{"compound": "Fe (001)", "space_group": "Fm3̄m", "system": "10.2 Å thick film", "method": "GGA-PBEsol", "remark": "doubtful", "maximum spin magnetic moment on a single atom [μ_B]": 2.555}
{"compound": "AgCuIn₂Te₄", "space_group": "I4̄", "system": "lead replacing indium (site 1 of 2), sublattice concentration 1/8", "method": "HSE", "maximum spin magnetic moment on a single atom [μ_B]": 0.096}
{"compound": "Mn₂NiPtCl₈", "system": "two-dimensional (2D) nanosheet", "method": "r²SCAN", "remark": "not the ground state", "maximum spin magnetic moment on a single atom [μ_B]": 4.347}
{"compound": "CrF₂ (010)", "space_group": "P2₁/c", "system": "4.6 Å thick film", "method": "HSE", "maximum spin magnetic moment on a single atom [μ_B]": 3.758}
{"compound": "rutile SnO₂", "space_group": "P4₂/mnm", "system": "nitrogen replacing oxygen, sublattice concentration 1/32", "method": "PBE0@PBE", "remark": "doubtful: the result may have an error that comes from the set-up or the analysis", "maximum spin magnetic moment on a single atom [μ_B]": 0.309}
{"compound": "Fe₃Co (010)", "space_group": "Cmmm", "system": "7.9 Å thick film", "method": "GGA-PBEsol", "maximum spin magnetic moment on a single atom [μ_B]": 2.727}
{"compound": "IrRu₂Fe₆Ni₃", "space_group": "Cmmm", "method": "GGA-PBEsol", "maximum spin magnetic moment on a single atom [μ_B]": 2.282}
{"compound": "CrSBr", "system": "two-dimensional (2D) nanosheet", "method": "r²SCAN", "maximum spin magnetic moment on a single atom [μ_B]": 3.070}
{"compound": "MnBi₂Te₄", "system": "two-dimensional (2D) nanosheet", "method": "r²SCAN", "maximum spin magnetic moment on a single atom [μ_B]": 4.229}
{"compound": "GdEuO2", "space_group": "R3m", "system": "(11-20) surface, 7.7 Å film", "method": "GGA-PBE", "maximum spin magnetic moment on a single atom [μ_B]": 6.680}
{"compound": "rhombohedral CrCl₃", "method": "LDA+U", "maximum spin magnetic moment on a single atom [μ_B]": 3.085, "lab value": "ordered moment = 2.86 μB (single crystal, for Cr, 5.5 K, single-crystal neutron diffraction)"}
{"compound": "Sc2GaAlN4", "space_group": "I-4", "system": "neutral Sc vacancy (site 2 of 2), 32-atom cell", "method": "GGA-PBEsol", "maximum spin magnetic moment on a single atom [μ_B]": 0.154}
{"compound": "YHo₃N₄", "space_group": "Pm3̄m", "method": "HSEsol", "maximum spin magnetic moment on a single atom [μ_B]": 3.973}
{"compound": "K2NiF4", "space_group": "I4/mmm", "method": "GGA-PBE", "maximum spin magnetic moment on a single atom [μ_B]": 1.593, "lab value": "ordered moment = 2 μB (K2NiF4 type, for Ni)"}
{"compound": "Li6O2ClBr", "space_group": "P4/mmm", "system": "Ni substituting for Li (site 2 of 3), 1 in 18", "method": "r²SCAN", "remark": "doubtful: differences from other cells or methods may come from unequal k-meshes, smearings or other settings", "maximum spin magnetic moment on a single atom [μ_B]": 0.780}
{"compound": "SbBN₂", "space_group": "P3̄m1", "system": "neutral antimony-site vacancy, 32-site supercell", "method": "SCAN", "maximum spin magnetic moment on a single atom [μ_B]": 0.723}
{"compound": "L11 NiCu", "method": "GGA-PBEsol", "maximum spin magnetic moment on a single atom [μ_B]": 0.000}
{"compound": "rutile-type MnF₂", "system": "bismuth replacing manganese, sublattice concentration 1/8", "method": "r2SCAN+rVV10", "maximum spin magnetic moment on a single atom [μ_B]": 4.248}
{"compound": "rock-salt CsCl", "space_group": "Fm3̄m", "system": "neutral chlorine-site vacancy, 32-site supercell", "method": "r²SCAN", "maximum spin magnetic moment on a single atom [μ_B]": 0.014}
{"compound": "NbVO5", "space_group": "Cm", "system": "neutral O vacancy (next to 1 Nb and 2 V), 28-atom cell", "method": "r²SCAN", "remark": "doubtful", "maximum spin magnetic moment on a single atom [μ_B]": 0.736}
{"compound": "Na₂CuO₂", "space_group": "Immm", "method": "r²SCAN", "maximum spin magnetic moment on a single atom [μ_B]": 0.566}
{"compound": "TaNb₂Co₈Ni", "space_group": "Pmm2", "method": "r²SCAN", "maximum spin magnetic moment on a single atom [μ_B]": 1.025}
{"compound": "VCrCl₆", "system": "two-dimensional (2D) nanosheet", "method": "GGA-PBEsol", "maximum spin magnetic moment on a single atom [μ_B]": 2.862}
{"compound": "ordered Ge₁.₅Si₁.₅N₄", "space_group": "R3", "system": "neutral germanium-site vacancy, 28-site supercell", "method": "GGA-PBEsol", "remark": "doubtful", "maximum spin magnetic moment on a single atom [μ_B]": 0.499}